Calculated properties

r2SCAN+rVV10 predicts that ThRuSe3 (space group Pnma) has an average volume per atom of 21 A^3/atom.

r2SCAN predicts that HfO (hafnium monoxide) (space group P-62m) has a theoretical density of 12.98 g/cm³, a cohesive energy per atom of 7.39 eV atom⁻¹ and a D(EF) of 0.009 per eV per atom.

r2SCAN+rVV10 gives Ca2PbI6 (space group P-3m1) a theoretical density of 4.73 g/cm³, a decomposition energy ΔEd (compound minus competing phases) of 1 meV per atom and a cohesive energy per atom of 3.28 eV atom⁻¹.

r2SCAN+rVV10 predicts that double perovskite Cs2AgGaBr6 (space group Fm-3m) has a theoretical density of 4.96 g/cm³, a decomposition energy ΔEd (compound minus competing phases) of 40 meV per atom and a cohesive energy per atom of 2.98 eV atom⁻¹.

PBE gives ErPt2Si (space group R-3m) (remark: 4f levels left out) a calculated energy gap of 0.0 eV.

r2SCAN+rVV10 predicts that Cs2NbBr6 (space group I4/mmm) has a net magnetic moment μ of 0.0 Bohr magnetons per atom.

r2SCAN gives BaSi2S5 (space group P31m) a net magnetic moment μ of 0.0 Bohr magnetons per atom.

r2SCAN+U+rVV10 gives Cs3Mn2F9 (space group Cm) an average volume per atom of 18 A^3/atom.

r2SCAN+U predicts that LiVO2 (space group I4_1/amd) has a heat of formation of -2.5 eV atom⁻¹.

r2SCAN predicts that RbSrBi (space group F-43m) has an average volume per atom of 48 A^3/atom.

r2SCAN gives TiSi2S4Cl3 (space group Pmma) a net magnetic moment μ of 0.0 Bohr magnetons per atom.

r2SCAN predicts that CuZn2GaS4 (space group Pmn21) has an average volume per atom of 19 A^3/atom. As measured, CuZn2GaS4 (I-42m) has a volume of 19.03 Å³/atom (299 K, diffraction).

r2SCAN predicts that Na2PtHg (space group Fm-3m) has an average volume per atom of 20 A^3/atom.

the learned potential PET-MAD, at its own relaxed structure and not DFT's predicts that Th6O3N3Te8 (space group Amm2) has a volume after relaxation with a machine learning potential of 24.00 A^3/atom, an E_f (MLIP energies, MLIP-relaxed geometries) of -2.045 eV atom⁻¹ and a MLIP energy above competing phases (MLIP-relaxed structures) of 47 meV per atom.

HSEsol predicts that Cs2AlH3 (space group P-3m1) has a calculated energy gap of 0.9 eV.

r2SCAN predicts that PtRhO4 (space group Cmmm) has a theoretical density of 9.42 g/cm³, a decomposition energy ΔEd (compound minus competing phases) of 14 meV per atom, a cohesive energy per atom of 4.52 eV atom⁻¹ and a D(EF) of 0.39 per eV per atom.